crystal & symmetry & case & theory & remark & result & expt. \\
\hline
orthorhombic B$_4$NP$_2$As & Amm2, No. 38 & - & DFT-r2SCAN & - & volume 10.8 Å³ per atom & - \\
tetragonal Zr$_3$GeO$_8$ & I-42m, No. 121 & -1.6% biaxial strain in the (001) plane & rigid-ion Morse (force field) & - & energy relative to the unstrained cell 11.44 meV/atom; mean in-plane stress, positive in tension -10.64 GPa & - \\
cubic RuS$_2$ & Pa-3, No. 205 & on the lattice of RuSe2 & DFT-PBEsol & - & lowest optical phonon at the zone centre (negative if imaginary) 133.0 cm⁻¹ & - \\
BC8 Sn & - & - & DFT-PBEsol & - & density of states within about 0.2 eV of the Fermi level 0.295 states/eV per atom & - \\
L10 MnGa & P4/mmm, No. 123 & +1% biaxial strain in the (001) plane & MACE-MPA-0 (machine-learned potential) & - & energy relative to the unstrained cell 1.037 meV/atom; mean in-plane stress, positive in tension 1.181 GPa & - \\
hexagonal NdNi3Ga2 & P-62m, no. 189 & - & DFT-PBE & - & lattice constant a 8.894 Å; lattice constant c 4.116 Å & - \\
trigonal SnSi$_5$C$_6$ & P3m1, No. 156 & - & SevenNet-0 (machine-learned potential) & - & lowest optical phonon at the zone centre (negative if imaginary) 85.64 cm⁻¹ & - \\
tetragonal Er$_2$Ni$_2$Sn & P4/mbm, No. 127 & - & DFT-PBE & - & lattice constant a 7.311 Å; lattice constant c 3.617 Å & a = 7.272 Å (X-ray diffraction) \\
cubic Ni$_2$AgSn & Fm-3m, No. 225 & +3.6% biaxial strain in the (110) plane & DFT (LDA) & - & density of states within about 0.2 eV of the Fermi level 0.588 states/eV per atom; mean Fermi velocity 5.909 10⁵ m/s & - \\
rhombohedral YSc$_3$AlN$_5$ & R3m, No. 160 & - & DFT-PBEsol & - & formation energy -1.81 eV per atom & - \\
trigonal Mg$_3$S$_2$Te & P3m1, No. 156 & - & PET-OMAD-S (machine-learned potential) & - & lowest optical phonon at the zone centre (negative if imaginary) 44.18 cm⁻¹ & - \\
tetragonal YNbO$_4$ & P-4m2, No. 115 & - & DFT (LDA) & without LO-TO splitting & highest zone-center phonon frequency 667 cm⁻¹ & YNbO4 (M fergusonite (monoclinic), C2/c): highest zone-centre phonon = 832 cm⁻¹ (Raman-active modes only, Raman spectroscopy) \\